{"formula": "HgCdTe2", "sg": "P3m1, #156", "case": "-3% uniaxial strain along [11-20]", "xc": "Stillinger-Weber (force field)", "average volume per atom [Å3/atom]": 33.5}
{"formula": "Zn2SSe", "sg": "Ima2, #46", "xc": "PET-MAD-S 1.6 (machine-learned potential)", "average volume per atom [Å3/atom]": 21.1}
{"formula": "rock-salt lead monotelluride", "xc": "GFN1-xTB (tight binding)", "average volume per atom [Å3/atom]": 30.2, "expt.": "volume 33.73 Å³/atom (diffraction)"}
{"formula": "β-trigermanium tetranitride", "xc": "PBEsol", "average volume per atom [Å3/atom]": 12.6}
{"formula": "CeBaNaPO6", "sg": "F-43m, #216", "xc": "PBEsol", "average volume per atom [Å3/atom]": 12.5}
{"formula": "AlInAsSb", "sg": "Pmm2, #25", "xc": "PBE", "average volume per atom [Å3/atom]": 29.6}
{"formula": "BiSb3SeTe5", "sg": "Imm2", "case": "+0.75% biaxial strain in the (001) plane", "xc": "PBEsol", "average volume per atom [Å3/atom]": 30.4}
{"formula": "orthorhombic perovskite barium metatitanate", "case": "+4.5% uniaxial strain along [100]", "xc": "PBE", "average volume per atom [Å3/atom]": 13.5, "expt.": "unstrained BaTiO3 (Amm2): volume 12.87 Å³/atom (diffraction)"}
{"formula": "Hf3Zr3C2N2", "sg": "Pm", "case": "-0.8% biaxial strain in the (010) plane", "xc": "LDA", "average volume per atom [Å3/atom]": 13.9}
{"formula": "MnFeNaO4", "sg": "Imma, #74", "case": "+0.75% uniaxial strain along [001]", "xc": "PBE", "average volume per atom [Å3/atom]": 11.4}
{"formula": "PtHfSi", "sg": "F-43m, #216", "case": "+2% biaxial strain in the (110) plane", "xc": "PBE", "average volume per atom [Å3/atom]": 19.3, "expt.": "unstrained PtHfSi (Pnma): volume 15.91 Å³/atom (diffraction)"}
{"formula": "MoAg", "sg": "Cmmm", "case": "-1.6% biaxial strain in the (100) plane", "xc": "PET-OMat-S (machine-learned potential)", "average volume per atom [Å3/atom]": 16.4}
{"formula": "MgHgZn2S4", "sg": "P3m1", "case": "P3m1 order with 20% unlike pairs", "xc": "r2SCAN", "average volume per atom [Å3/atom]": 21.8}
{"formula": "La2MnFeO6", "sg": "R-3", "xc": "PET-OMat-S (machine-learned potential)", "average volume per atom [Å3/atom]": 12.4}
{"formula": "w-boron nitride", "case": "+1% uniaxial strain along [11-20]", "xc": "PET-OMAD-S (machine-learned potential)", "average volume per atom [Å3/atom]": 5.9, "expt.": "unstrained BN (F-43m): volume 5.91 Å³/atom (diffraction)"}
{"formula": "Zr3HfO8", "sg": "C222, #21", "xc": "r2SCAN", "average volume per atom [Å3/atom]": 14.3}